Calculated properties

We ran GGA-PBE on GaAl2P2As (I-4m2) and found that its hole mass (harmonic mean over directions) is 0.253 m_e.

We ran GGA-PBEsol on cubic Li3Sb and found that its hole mass (harmonic mean over directions) is 0.276 m_e, its shear modulus (Hill average) is 27.69 GPa, its Young's modulus (Hill average) is 65.27 GPa, its elastic constant C11 is 48.58 GPa and its elastic constant C12 is 26.50 GPa.

We ran GGA-PBEsol on ordered Ge0.5Si0.5C (R3m) (remark: doubtful: the gap is so narrow that the bands may be inverted) and found that its hole mass (harmonic mean over directions) is 0.392 m_e.

When zinc blende BP (F-43m) (+1.12% shear, axes [110] and [001]) is calculated with PBE+D4, the hole mass (harmonic mean over directions) is 0.281 m_e, the energy relative to the unstrained cell is 0.874 meV/atom and the shear stress is 2.189 GPa.

When TiSiC2 (P3m1) (uniaxial [11-20] strain of +1.5%) is calculated with DFT-LDA (remark: doubtful: the k-points may have missed a band edge, or a crossing of bands), the hole mass (harmonic mean over directions) is 0.372 m_e.

When CsBiSe2 (R-3m) (with the lattice vectors of TlBiSe2) is calculated with GGA-PBEsol, the hole mass (harmonic mean over directions) is 0.558 m_e.

When ordered K0.25Li0.75Br (Pm-3m) is calculated with GGA-PBE, the hole mass (harmonic mean over directions) is 1.030 m_e, the shear modulus (Hill average) is 11.62 GPa, the Young's modulus (Hill average) is 29.22 GPa, the highest zone-centre vibration of the computed cell is 221.3 cm⁻¹, the Poisson's ratio (Hill average) is 0.257 and the longitudinal speed of sound in a polycrystal is 3.459 km/s.

We ran GGA-PBEsol on CaCd2As2 (P-3m1) (with the lattice vectors of CaZn2As2) and found that its hole mass (harmonic mean over directions) is 0.117 m_e.

We ran WC on ordered CdS0.5Se0.5 (P-4m2) (uniaxial [001] strain of +1%) and found that its hole mass (harmonic mean over directions) is 0.190 m_e.

We ran GGA-PBEsol on zinc blende GaP (F-43m) (under biaxial strain of -1.6% in the (001) plane) and found that its hole mass (harmonic mean over directions) is 0.211 m_e, its shear modulus (Hill average) is 53.50 GPa, its Young's modulus (Hill average) is 134.5 GPa, its energy relative to the unstrained cell is 4.955 meV/atom and its mean in-plane stress, positive in tension is -2.415 GPa. Experimentally, unstrained GaP (F-43m) has a hole mass of 0.6 m_e (single value), a shear modulus of 55.3 GPa (isotropic average of measured elastic constants) and a Young's modulus of 140 GPa.

When Cs2RbI3 (P-3m1) is calculated with GGA-PBE, the hole mass (harmonic mean over directions) is 1.036 m_e and the energy of mixing from CsI and RbI in the Pm-3m structure is 3.996 meV/atom.

When CaMgSi2O6 (R-3) is calculated with GGA-PBEsol (remark: doubtful), the hole mass (harmonic mean over directions) is 4.573 m_e.

We ran DFT-LDA on zinc blende CdSe (F-43m) (-2.4% uniaxial deformation along [001], cell otherwise fixed) and found that its hole mass (harmonic mean over directions) is 0.140 m_e, its energy relative to the unstrained cell is 3.551 meV/atom and its uniaxial stress, positive in tension is -1.745 GPa. Experimentally, unstrained CdSe (P63mc) has a hole mass of 0.6 m_e (density-of-states).

We ran GGA-PBE on CsCaH3 (Pm-3m) (remark: doubtful) and found that its hole mass (harmonic mean over directions) is 0.926 m_e.

We ran DFT-LDA on cubic Rb2S (remark: doubtful) and found that its hole mass (harmonic mean over directions) is 2.416 m_e.

When ScCl3 (Pm-3m) is calculated with GGA-PBEsol (remark: doubtful), the hole mass (harmonic mean over directions) is 1.607 m_e.

When ordered Zn0.25Cd0.75Se (Cm) is calculated with GGA-PBEsol, the hole mass (harmonic mean over directions) is 0.174 m_e, the shear modulus (Hill average) is 16.96 GPa, the Young's modulus (Hill average) is 46.07 GPa, the highest zone-centre vibration of the computed cell is 197.6 cm⁻¹, the energy of mixing from CdSe and ZnSe in the P63mc structure is 13.64 meV/atom and the Poisson's ratio (Hill average) is 0.358.

We ran revPBE on MgHgS2 (P-4m2) (-3% uniaxial strain along [001], other dimensions held) and found that its hole mass (harmonic mean over directions) is 0.401 m_e.

We ran GGA-PBEsol on RbN3 (P4/mmm) and found that its hole mass (harmonic mean over directions) is 2.097 m_e, its shear modulus (Hill average) is 5.61 GPa, its Young's modulus (Hill average) is 15.42 GPa, its elastic constant C11 is 33.55 GPa and its elastic constant C12 is 6.95 GPa.

When rock-salt LiCl (Fm-3m) (+2.4% biaxial strain in the (001) plane) is calculated with GGA-PBEsol (remark: doubtful), the hole mass (harmonic mean over directions) is 1.112 m_e.

We ran GGA-PBEsol on rock-salt KCl (Fm-3m) and found that its hole mass (harmonic mean over directions) is 1.589 m_e, its shear modulus (Hill average) is 10.00 GPa, its Young's modulus (Hill average) is 25.45 GPa, its elastic constant C11 is 43.65 GPa, its elastic constant C12 is 6.14 GPa and its elastic constant C44 is 6.38 GPa. Experiment gives KCl (Fm-3m) a shear modulus of 9.44 GPa (rock salt, 295 K, Hill average from single-crystal elastic constants, ultrasonic pulse), a Young's modulus of 24.25 GPa (NaCl structure, polycrystal, 298 K, Voigt-Reuss-Hill average of single-crystal constants, from single-crystal elastic constants), a C11 of 40.3 GPa (at room temperature, on a single crystal), a C12 of 6.6 GPa (single crystal, 300 K) and a C44 of 6.5 GPa (single crystal).

When PbTa2O6 (P-31m) is calculated with r²SCAN, the hole mass (harmonic mean over directions) is 0.645 m_e.

We ran GGA-PBEsol on SrMg2N2 (P-3m1) (-0.8% biaxial strain in the (0001) plane) and found that its hole mass (harmonic mean over directions) is 0.485 m_e, its shear modulus (Hill average) is 75.47 GPa, its Young's modulus (Hill average) is 182.5 GPa, its elastic constant C11 is 203.8 GPa and its elastic constant C12 is 60.04 GPa.

When cubic K3Bi (with the lattice vectors of K3Sb) is calculated with r²SCAN (remark: doubtful), the hole mass (harmonic mean over directions) is 0.421 m_e.

When CdInAlO4 (R3m) is calculated with PBE+D4+U, the hole mass (harmonic mean over directions) is 2.770 m_e.

When ilmenite-type MgSnO3 is calculated with GGA-PBEsol (remark: doubtful), the hole mass (harmonic mean over directions) is 1.811 m_e.

When ordered Li2Se0.5S0.5 (R-3m) (SL with (m, n) = (1, 1)) is calculated with revPBE, the hole mass (harmonic mean over directions) is 0.649 m_e.

We ran RPBE on Y2O3 (P-3m1) (with the lattice vectors of La2O3) (remark: doubtful) and found that its hole mass (harmonic mean over directions) is 1.070 m_e.

We ran GGA-PBE on Na3LiBr4 (Pm-3m) and found that its hole mass (harmonic mean over directions) is 1.014 m_e, its shear modulus (Hill average) is 12.13 GPa, its Young's modulus (Hill average) is 30.45 GPa, its highest zone-centre vibration of the computed cell is 157.4 cm⁻¹, its Poisson's ratio (Hill average) is 0.255 and its longitudinal speed of sound in a polycrystal is 3.421 km/s.

We ran revTPSS on ordered Ga0.5Al0.5N (P3m1) (with the lattice vectors of InAlN2) and found that its hole mass (harmonic mean over directions) is 0.414 m_e.

We ran r²SCAN on CaF2 (Fm-3m) (at 2 GPa) and found that its hole mass (harmonic mean over directions) is 1.945 m_e.

When Ga2AlP2Sb (I-4m2) is calculated with GGA-PBEsol, the hole mass (harmonic mean over directions) is 0.162 m_e, the shear modulus (Hill average) is 40.98 GPa, the Young's modulus (Hill average) is 103.4 GPa, the elastic constant C11 is 138.2 GPa and the elastic constant C12 is 27.93 GPa.